Formula & Space group & experiment & Theory & Result \\
\hline
K2Y2US6 & C2/m & - & r²SCAN+rVV10 & electron m* at 3° relative to the a axis 15 mₑ; b-axis electron effective mass 27 mₑ \\
K2TiSi3O9 & R3 & volume = 14.32 Å³/atom (diffraction) & DFT (r2SCAN) & cell volume per atom 14.4 Å³ per atom \\
BaCa2Pd & Cmcm & - & DFT (r2SCAN) & formation energy -0.37 eV atom⁻¹ \\
Fe5Ir & Cmmm & - & DFT (r2SCAN) & Fe 3d orbital occupancy per atom 6.7; band center ε_3d − EF of occupied Fe states -2.60 eV; Ir 5d orbital occupancy per atom 8.1; band center ε_5d − EF of occupied Ir states -3.41 eV \\
ThGaAl & P-6m2 & - & DFT (r2SCAN) & optical dielectric constant (real part, 633 nm) -3.8; optical dielectric constant (imaginary part, 633 nm) 24 \\
RhPd12Cu3 & P4/mmm & - & DFT (r2SCAN) & magnetic moment at the Rh site 1.23 Bohr magnetons \\
YAg2Zn4 & I4/mmm & - & DFT (r2SCAN) & hyperbolic bandwidth 0.00 eV; interband ε2 averaged over 800–2500 nm 31 \\
CsKSnF4 & I4mm & - & hybrid DFT (HSE06) & calculated band-gap energy 4.65 eV \\
CdIn2NpCl8 & P2/m & - & r²SCAN+rVV10 & Np-site μ_spin magnitude (incl. SOC) 2.75 Bohr magnetons \\
Sc6FeP2 & Pmc21 & - & DFT (r2SCAN) & calculated band-gap energy 0.00 eV \\
SrAm2(PO4)2 & R-3m & - & DFT (r2SCAN) & calculated band-gap energy 1.24 eV \\
Ti4InAlN2 & P-6m2 & - & DFT (r2SCAN) & average net Bader charge per Ti atom 1.39 e; average net Bader charge per In atom -0.86 e; average net Bader charge per Al atom -0.86 e; average net Bader charge per N atom -1.92 e \\
GeTe & Pnma & - & r²SCAN+rVV10 & occupied Te 5p band centre relative to the VBM -3.03 eV \\
SrMnIrO6 & P312 & - & r²SCAN+U & electron mass m* in the basal (ab) plane 4.7 mₑ \\
MoPt14Zn & P4/mmm & - & DFT (r2SCAN) & Bader volume averaged over Mo sites 11.8 Å3; Bader volume averaged over Pt sites 15.8 Å3; Bader volume averaged over Zn sites 9.6 Å3 \\
BaAuGaGe2 & I-4m2 & - & DFT (r2SCAN) & average net Bader charge per Ba atom 1.28 e; average net Bader charge per Au atom -0.77 e; average net Bader charge per Ga atom 0.12 e; average net Bader charge per Ge atom -0.31 e \\